Q: What does MACE-MPA-0 (machine-learned potential) give for MgGeAl2In2S8 in Cm?
A: The average volume per atom is 21 Å^3/atom.

Task: estimate the DFT (LDA) result for C2H18CdN2O12S2 in P-1 (remark: doubtful).
Answer: harmonic mean of the directional hole effective masses 3.841 m0

Task: estimate the DFT (r2SCAN) result for rhombohedral perovskite LaCuO3 (+1% uniaxial strain along [11-20]).
Answer: average volume per atom 12 Å^3/atom
Experiment gives unstrained LaCuO3 (R-3c) a volume of 11.54 Å³/atom (diffraction).

Task: estimate the DFT (PBEsol) result for IrMn7 in Fm-3m (-1% uniaxial strain along [001]) (remark: doubtful).
Answer: magnetization M 0.0 μ_B/atom

Q: What does MGGAC give for CuBi3O6 in P2/m?
A: The theoretical smallest valence-to-conduction band gap at the same k-point is 0.707 eV.

Q: What does hybrid DFT (HSE06) give for Au2CoSn in F-43m?
A: The magnetization M is 0.5 μ_B/atom.

Q: What does PBEsol+DMFT give for SnZrMoSe6 in P3m1?
A: The largest long-lived d-shell local moment in the paramagnetic state is 0.650 μ_B, the largest instantaneous d-electron local moment is 2.002 μ_B and the quasiparticle mass enhancement 1/Z is 1.512.

Q: What does PET-OMat-S (machine-learned potential) give for Mg2AuCu3 in R-3m?
A: The average volume per atom is 16 Å^3/atom.

Q: What does M06-2X give for C11H20N2S3 in P1?
A: The theoretical electronic band gap is 6.0 eV.

Task: estimate the DFT (LDA) result for SbNO2H6 in Cmmm.
Answer: mean density of states in a window of roughly ±0.2 eV centred on E_F 0.552 states/eV per atom

Task: estimate the DFT (r2SCAN) result for MgHg4Se2Te3 in R3m.
Answer: enthalpy of formation -0.4 eV/atom

Q: What does HSE06+D3 give for carbon diselenide in P4_2/mnm?
A: The theoretical electronic band gap is 3.3 eV.

Q: What does DFT (r2SCAN) give for Ga3TiSn2N2 in P3m1?
A: The average volume per atom is 20 Å^3/atom.

Q: What does MACE-MPA-0 (machine-learned potential) give for PtPdGe2Si2 in R-3m?
A: The compression modulus is 122 GPa.

Q: What does r2SCAN+SOC give for MoCo in Pm-3m (remark: not the ground state)?
A: The mean density of states in a window of roughly ±0.2 eV centred on E_F is 0.781 states/eV per atom, the largest single-site spin moment (m_max) is 1.793 μ_B and the maximum on-site orbital magnetic moment (absolute value) is 0.064 μ_B.

Task: estimate the DFT (r2SCAN) result for Hf3Ru2Ni in I4/mmm (I4/mmm order with 56% unlike pairs).
Answer: average volume per atom 17 Å^3/atom